DFT-PBE run on vanadium pentoxide (space group Cm), in the unit cell of Ta₂O₅ (remark: doubtful) finished: effective mass of electrons = 4.12 m_0
DFT-PBEsol run on SiO2 (space group Cc), +1.2% shear strain between [100] and [010] finished: computed lowest direct bandgap = 5.603 eV; vs lab value: unstrained SiO2 (P42/mnm): optical gap 8.75 eV (single crystal, 290 K, optical absorption threshold)